Calculated properties

vanadium disilicide (Cmcm) / DFT-HSE06 / volume 13 Å³/atom; vs expt.: VSi2 (P6422): volume = 12.82 Å³/atom (diffraction)
SrPtSiGe2 (Fmm2) / DFT-r2SCAN / volume 20 Å³/atom
Hf6NiGe2 (P-62m), -0.5% axial strain in the [0001] direction / r2SCAN+SOC / volume 19 Å³/atom
Sc3Pd2Zn3 (P-62m) / HSE12s / volume 19 Å³/atom
Hf3TiGe2 (Fmm2) / DFT-HSE06 / volume 19 Å³/atom
Ti2NbAl5 (I4/mmm) / DFT-PBEsol / volume 16 Å³/atom
Sc2CoIn (P4/mmm), -1.5% biaxial strain in the (100) plane / HISS / volume 19 Å³/atom
Ta2VMnCo2 (C2/m) / r2SCAN+rVV10 (remark: doubtful) / volume 13 Å³/atom
BaCdO2 (P3_121) / DFT-HSE06 / volume 20 Å³/atom; vs expt.: BaCdO2 (Pnma): volume = 16.86 Å³/atom (diffraction)
stannite Cu2ZnSiTe4, (100)-plane biaxial strain: +1.2% / DFT-HSE06 / volume 27 Å³/atom
In3Al5P6Sb2 (R3m) / PET-MAD-S 1.6 (machine-learned potential) / volume 24 Å³/atom
Al2BAs3 (I-4m2), (001)-plane biaxial strain: -1.5% / DFT-r2SCAN / volume 19 Å³/atom